According to r2SCAN, Sr₂Co₂O₅ in Ima2, #46 has an elastic constant C44 of 47.9 GPa and an elastic constant C66 of 56.9 GPa. According to r2SCAN, stibnite antimony(III) sulfide has an elastic constant C44 of 26.5 GPa and an elastic constant C66 of 6.0 GPa. Experimentally, SmS (Fm-3m) has a C44 of 25.5 GPa. According to revPBE, rock-salt SmS in Fm-3m (4f electrons in the valence) has an elastic constant C44 of 28.6 GPa and an elastic constant C66 of 28.6 GPa. At the r2SCAN level, Mg₁₀Si₃O₁₄(OH)₄ in Pnn2, #34 shows an elastic constant C44 of 94.3 GPa and an elastic constant C66 of 94.3 GPa. At the r2SCAN level, PdCrO₂ in R3̄m, #166 shows an elastic constant C44 of 47.7 GPa and an elastic constant C66 of 77.8 GPa.